First-principles data

| Compound | Space group | System | Functional | Remark | Atomic volume [Å³ per atom] | expt. |
|---|---|---|---|---|---|---|
| MgCuNiAl | F-43m | - | LDA | - | 12.7 | - |
| GaAl2N3 | P63mc | - | PBEsol | - | 10.8 | - |
| Nb4VMo | P-3m1 | - | optB86b-vdW | - | 16.6 | - |
| Au2AgCoIn2 | C2 | - | MACE-MPA-0 (machine-learned potential) | not the ground state | 19.0 | - |
| rock salt GaN | - | - | PET-OMAD-S (machine-learned potential) | - | 9.4 | GaN (P63mc): volume 11.52 Å³/atom (diffraction) |
| Nb4ZnSnC2 | P-6m2 | - | N12 | - | 14.8 | - |
| VSTe | P-6m2 | - | LDA | doubtful | 19.3 | - |
| GaAlN2 | R3m | -0.5% [11-20] uniaxial strain | PBEsol | - | 10.9 | - |
| K2Li2STe | P4mm | - | HSE06 | - | 25.7 | - |
| Ge4C | C2/m | - | PET-OMat-S (machine-learned potential) | - | 18.5 | - |
| Zr2TiHfN4 | P3m1 | - | HISS | - | 11.1 | - |
| MnAl | P4/mmm | at p = 10 GPa | rVV10 | - | 12.1 | - |
| Cd5ZnSSe5 | R3 | biaxial ε∥ = +0.5%, (0001) plane | PET-OMAD-S (machine-learned potential) | - | 26.7 | - |
| Hf5TiFe4Ni2 | I4/mmm | - | PBEsol | - | 14.7 | - |
| BeZn2Se3 | P3m1 | at p = 1 GPa | HISS | - | 20.5 | - |
| Zr4NiSn | I422 | - | PBEsol | - | 20.1 | - |